YScAl2O6 (R-3) was studied in r²SCAN, where its mass per unit volume equals 4.020 g/cc, its average nearest-neighbour interatomic distance equals 1.924 angstrom, its unit-cell parameter a equals 5.214 angstrom, its unit cell dimension c equals 14.94 angstrom, its mean Sc–neighbor distance (6 nearest neighbors) equals 2.122 angstrom and its mean Al–neighbor distance (6 nearest neighbors) equals 1.966 angstrom.
Within GGA-PBEsol, Ge2N2O (Cmc21) (remark: without LO-TO splitting) is found to have a highest phonon wavenumber at q = 0 (without LO–TO splitting) of 881 cm^-1.
Within rigid-ion Morse (force field), Al2O3 (Cmc21) (+3% equibiaxial strain in (001)) is found to have an E_strain of 10.71 meV/atom and a ⟨σ∥⟩ (tension positive) of 4.990 GPa.
Within GGA-PBEsol, LiNbO3-type ZnTiO3 (R3c) (-0.8% uniaxial strain along [1-100]) is found to have a static dielectric constant ε0 of 37. Measurements on unstrained ZnTiO3 (R-3) find a static permittivity of 21 (ceramic, microwave frequency).
NaYIn2Br6 (R3) (sheared by +3.6% between the [0001] and [11-20] axes) was studied in r²SCAN, where its E_strain equals 0.974 meV/atom and its τ_shear equals 0.250 GPa.
Within BLYP, PtPbAsO6 (P312) is found to have a min. optical phonon freq. at Γ (imag. as negative) of 79.12 cm^-1.
MoAu5 (Cmmm) was studied in EAM (force field) (remark: not the ground state), where its volume equals 17 Å³ per atom.
KCu2VO4 (I-42m) was studied in r2SCAN+rVV10, where its ΔHf equals -1.7 eV atom⁻¹.
Within WC, ordered Cs1.5Rb0.5S (P-4m2) (P = 0.5 GPa) is found to have a calculated band gap Eg of 2.0 eV.
K2HfH6 (P-62m) was studied in TM, where its direction-averaged hole mass mh (harmonic mean) equals 2.513 m₀.
Pd4CuIn3 (P4/mmm) was studied in WC (remark: doubtful: it includes the strain energy of another functional's geometry), where its ΔHf equals -0.4 eV atom⁻¹.
Within LDA, Ta3Mo5 (Amm2) is found to have a density of states within about 0.2 eV of the Fermi energy of 0.554 states/eV per atom.
chalcopyrite CuBS2 (+2.25% equibiaxial strain in (100)) was studied in HISS, where its calculated direct band gap equals 3.409 eV. In experiments on unstrained CuBS2 (I-42d), the band gap is 3.61 eV (powder, UV-Vis diffuse reflectance).
Within HSEsol+SOC, Ba2AuCu (Amm2) (lattice fixed to that of Ca2AuCu) is found to have a density of states within about 0.2 eV of the Fermi energy of 0.656 states/eV per atom and a ⟨vF⟩ of 4.284 10⁵ m/s.
Within r²SCAN, SrYSi (P4/nmm) is found to have a volume of 30 Å³ per atom.
Within LDA, CaAgO2 (P4/mmm) (lattice fixed to that of SrAgO2) is found to have a density of states within about 0.2 eV of the Fermi energy of 0.153 states/eV per atom and a ⟨vF⟩ of 8.273 10⁵ m/s.
Within HSE, Ba2BeN2 (I4/mmm) (-0.75% uniaxial strain along [100]) is found to have a calculated band gap Eg of 1.6 eV.
Ag2SnTe3 (Cmc21) was studied in LDA (remark: doubtful: the gap is so narrow that the bands may be crossed or inverted), where its calculated direct band gap equals 0.076 eV.
CuAl4 (R-3m) was studied in GGA-PBEsol (remark: without LO-TO splitting), where its highest phonon wavenumber at q = 0 (without LO–TO splitting) equals 308 cm^-1.
Within PET-MAD-S 1.6+D3(BJ) (machine-learned potential), CsMgH2F (P4/mmm) (remark: without LO-TO splitting) is found to have a highest phonon wavenumber at q = 0 (without LO–TO splitting) of 868 cm^-1.
Within PET-MAD-S 1.6 (machine-learned potential), LaTiPt2Ga (I-4m2) is found to have a min. optical phonon freq. at Γ (imag. as negative) of 84.56 cm^-1.
Within r²SCAN, AgInSeTe (R3m) is found to have a volume of 31 Å³ per atom.
Within LDA, MnIn (P6/mmm) is found to have a density of states within about 0.2 eV of the Fermi energy of 1.007 states/eV per atom, a largest atomic spin magnetic moment of 0.000 μB and a spin polarization around the Fermi energy of -61.73 %.
MgWRh2 (P4/mmm) was studied in PBEsol+DMFT, where its long-time d-shell moment in the paramagnet (maximum over sites) equals 0.041 μB, its maximum equal-time d-shell moment equals 1.174 μB and its mass enhancement factor equals 1.063.